Simulation summary

With SevenNet-l3i5 (machine-learned potential), we obtain for MnFePtNi intermetallic [Pmmm] (+2.4% (010) biaxial strain) an average volume per atom of 12.8 Å^3/atom.
With revTPSS, we obtain for the platinum antimonide PtSb4 [Ccce] an average volume per atom of 24.6 Å^3/atom.
With PBE, we obtain for the yttrium scandium nitride YSc2N3 [C2/m] an average volume per atom of 12.6 Å^3/atom.
Calculations on ordered InP0.5As0.5 [R3m] with PW91 yield an average volume per atom of 27.7 Å^3/atom.
Calculations on ordered SnS0.5Te0.5 [P4/mmm] with PBEsol+U yield an average volume per atom of 27.7 Å^3/atom.
Calculations on the lanthanum iron aluminum oxide La3FeAl2O9 [P4/mmm] with SevenNet-l3i5 (machine-learned potential) yield an average volume per atom of 11.4 Å^3/atom.
Calculations on ordered CdSe0.5Te0.5 [P-4m2] with PBEsol yield an average volume per atom of 31.2 Å^3/atom.
With rev-vdW-DF2, we obtain for rock-salt TaC an average volume per atom of 11.1 Å^3/atom. In the lab, it shows a volume of 11.04 Å³/atom (diffraction).